At the DFT (LDA) level, trigonal Cd₂FeClBr₅ (space group P3m1, no. 156) (ε_biax = -1.5% in the (0001) plane) shows a density of states within about 0.2 eV of the Fermi level of 0.576 states/eV per atom, a spin polarisation near the Fermi level of -100 % and a largest spin moment on one atom of 3.350 μB. At the PET-OMat-S (machine-learned potential) level, trigonal Al₃NPAs (space group P3m1, no. 156) shows a shear modulus (Hill average) of 37.43 GPa, a Young's modulus (Hill average) of 98.37 GPa, an elastic constant C11 of 126.7 GPa, an elastic constant C12 of 62.09 GPa, an elastic constant C13 of 57.56 GPa and an elastic constant C33 of 198.0 GPa. At the DFT-r2SCAN level, monoclinic Ta₃CN₂ (space group C2/m, no. 12) (+1% [100] uniaxial strain) shows a volume of 10.9 Å³/atom. At the DFT-HSE06 level, VNbO4 (space group Cmmm) (-4.5% uniaxial strain along [100], other dimensions held) shows a largest spin moment on one atom of 1.419 μB. At the DFT-PBE level, rhombohedral In₄Al₄P₄Sb₃As (space group R3m, no. 160) (ε_biax = -1% in the (0001) plane) shows a calculated band gap of 0.23 eV. At the rev-vdW-DF2 level, monoclinic SnPtSe₄ (space group P2/c, no. 13) (-1.6% [010] uniaxial strain) shows a lattice constant a of 5.897 Å, a lattice constant b of 7.518 Å, a lattice constant c of 6.566 Å, a density of 7.216 g/cm³, a mean distance to the nearest neighbour of 2.562 Å and a shortest distance from Sn to its first shell of neighbours of 2.707 Å. At the DFT-PBE level, fcc nickel (ε_biax = +1.5% in the (001) plane) shows a density of states within about 0.2 eV of the Fermi level of 1.724 states/eV per atom, a mean Fermi velocity of 2.745 10⁵ m/s, a spin polarisation near the Fermi level of -80.00 %, a largest spin moment on one atom of 0.667 μB, an energy relative to the unstrained cell of 3.608 meV/atom and a mean in-plane stress, positive in tension of 3.447 GPa. Measurements on unstrained Ni (Fm-3m) find an ordered moment of 0.6 μB (for Ni, reduced to saturation at 0 K). According to PW91, cubic Mn₃ZnC (space group Pm-3m, no. 221) has a net magnetic moment of 1.13 μB/atom. Experiment gives it a saturation moment per atom of 0.948 μB (perovskite, ferromagnetic, per Mn atom). According to DFT-PBEsol, Pd2Ni2GeSi3 (space group Pm) has a shortest distance from Ge to its first shell of neighbours of 2.330 Å and a longest distance from Ge to its first shell of neighbours of 2.528 Å. At the DFT-PBEsol level, rhombohedral ScIn₃B₃ (space group R3m, no. 160) (ε_biax = +4.5% in the (0001) plane) shows a volume of 21.3 Å³/atom. At the DFT-PBEsol level, Ta2O5 (space group Cmmm) (remark: doubtful: it includes the strain energy of another functional's geometry) shows a formation energy of -2.84 eV/atom. When Ta2O5 (phase not stated) is measured, the formation enthalpy is -2090 kJ/mol (298 K). According to LDA (VWN), hexagonal AgPtAu₂ (space group P-6m2, no. 187) (remark: doubtful) has a mean Fermi velocity of 9.348 10⁵ m/s. According to DFT-PBE, monoclinic AgAuSn₆Bi₂ (space group C2, no. 5) has a density of states within about 0.2 eV of the Fermi level of 0.460 states/eV per atom. At the DFT-PBEsol level, cubic LiRhAl₂ (space group Fm-3m, no. 225) (remark: without LO-TO splitting) shows a highest zone-center phonon frequency of 455 cm-1. According to SevenNet-l3i5 (machine-learned potential), triclinic Ag₄TeO₅ (space group P-1, no. 2) (remark: without LO-TO splitting) has a highest zone-center phonon frequency of 581 cm-1. According to DFT-HSE06, trigonal ordered ZnS₀.₅Se₀.₅ (space group P3m1, no. 156) (ε_biax = +1% in the (0001) plane) has a calculated band gap of 2.42 eV. According to DFT-PBEsol, alpha-titanium monoxide has a formation energy of -2.65 eV/atom. Measurements on it find a formation enthalpy of -542.7 kJ/mol (monoclinic, 298 K). At the DFT-r2SCAN level, tetragonal lanthanum dicarbide (space group I4/mmm, no. 139) shows a density of states within about 0.2 eV of the Fermi level of 0.327 states/eV per atom and a mean Fermi velocity of 7.546 10⁵ m/s. According to PET-MAD-S 1.6 (machine-learned potential), Ge2SiC (space group Pmm2) (-2% uniaxial strain along [010]) (remark: doubtful: it relaxed to a cell whose proportions differ from the given one's by over 8%) has a volume of 15.8 Å³/atom. At the PBE+U level, monoclinic TlNb₂VO₈ (space group C2/c, no. 15) shows a formation energy of -2.54 eV/atom. At the DFT-PBE level, SiGe (space group Pmma) (-1.6% uniaxial strain along [001]) shows an energy relative to the unstrained cell of 1.824 meV/atom and a uniaxial stress, positive in tension of -1.624 GPa. At the DFT (LDA) level, monoclinic Ni₄Hg₃Sn₃ (space group P2/m, no. 10) shows a formation energy of -0.03 eV/atom. At the DFT-PBEsol level, cubic KSc₃VP₄ (space group P-43m, no. 215) shows a formation energy of -0.72 eV/atom. At the DFT-PBEsol level, trigonal ordered Ga₀.₅Al₀.₅N (space group P3m1, no. 156) shows a lowest optical phonon at the zone centre (negative if imaginary) of 181.8 cm⁻¹, a mean electronic relative permittivity of 5.129, a long-wavelength refractive index (mean over directions) of 2.265 and a birefringence (extraordinary less ordinary index) of 0.040. Experimentally, Ga0.5Al0.5N (alloy, P63mc) has an electronic permittivity of 4.4 (film, in the basal plane, infrared ellipsometry).